Calculated properties

antimony telluride (Sb$_2$Te$_3$) (#166) (biaxially strained by +1.5% in the (0001) plane) was studied in PBE+D3(BJ), where its strain energy equals 2.990 meV atom⁻¹ and its average in-plane stress (σ$_{xx}$ + σ$_{yy}$)/2 (tensile > 0) equals 1.011 GPa.
Within DFT-LDA, InGaPAs (#160) (under biaxial strain of +1.5% in the (0001) plane, other dimensions fixed) is found to have a mean nearest-neighbor separation of 2.467 angstrom, a shortest P–X distance (X in the first shell) of 2.463 angstrom and a longest P–X distance (X = first-shell neighbor) of 2.539 angstrom.
Within GGA-PBE, wurtzite aluminum antimonide (#186) (biaxially strained by +2% in the (10-10) plane) is found to have a length of lattice vector c of 7.378 angstrom, a crystal density of 3.972 g/cc, a mean nearest-neighbor separation of 2.703 angstrom, a shortest Al–X distance (X in the first shell) of 2.703 angstrom, a longest Al–X distance (X = first-shell neighbor) of 2.747 angstrom and a (10-10) out-of-plane strain of -1.164 %. In the lab, unstrained AlSb (F-43m) shows a density of 4.28 g/cm³.
Within HSE06@PBE, potassium iodide (KI) (#194) (under 2 GPa pressure) is found to have a theoretical direct band gap of 4.949 eV. In experiments on KI (rocksalt, Fm-3m) at ambient pressure, the band gap is 6.2 eV.
GaAlB2N4 (Amm2) (+2% uniaxial strain along [100], other dimensions held) was studied in HSE06@PBE, where its theoretical direct band gap equals 4.517 eV.
Within GGA-PBEsol, RbAuSe (#63) (+3% shear, axes [001] and [010]) (remark: doubtful: it relaxed to a cell whose proportions differ from the given one's by over 8%) is found to have a strain energy of 1.467 meV atom⁻¹ and a shear stress component of 0.496 GPa.
Within GGA-PBEsol, In$_7$P$_6$As (#8) is found to have an atomic volume of 25.8 Å³ per atom.
Within GGA-PBEsol, ordered Ta$_{0.5}$Nb$_{0.5}$W (#10) (biaxially strained by -1% in the (001) plane) is found to have an a-axis lattice constant of 2.759 angstrom, a cell parameter along the b axis of 4.477 angstrom, a length of lattice vector c of 5.366 angstrom, a crystal density of 16.30 g/cc, a mean nearest-neighbor separation of 2.754 angstrom and a shortest W–X distance (X in the first shell) of 2.752 angstrom.